Si₂N₂H₃Cl₁₃ in P1 by r2SCAN+D4 => E_compound − E_competing phases 193 meV atom⁻¹
WMo₂B₂ in P4/mbm by r2SCAN => density ρ 11.56 g/cm^3, E_compound − E_competing phases 56 meV atom⁻¹, energy of cohesion 6.69 eV per atom, DOS at the Fermi level 0.46 per eV per atom
B₅P₃S₃ in Pmm2 by r2SCAN => formation energy -0.44 eV per atom
CdMn₂O₃ in Imm2 by r2SCAN+U => net magnetic moment μ 0.00 Bohr magnetons per atom
CeNiAl in P-62m by PBE => formation energy -0.56 eV per atom
ordered Mg₀.₅Zn₀.₅Be₂N₂ in R3m by HSEsol => calculated E_gap 3.29 eV
LiMn₃O₄ in Immm by r2SCAN => density ρ 4.98 g/cm^3, E_compound − E_competing phases 18 meV atom⁻¹, energy of cohesion 4.86 eV per atom, DOS at the Fermi level 0.15 per eV per atom
Li₂CuO₂ (dilithium cuprate) in Immm by r2SCAN+rVV10 => formation energy -1.58 eV per atom [experimental value: formation enthalpy -780.6 kJ/mol (powder, 298 K, HCl solution calorimetry at room temperature)]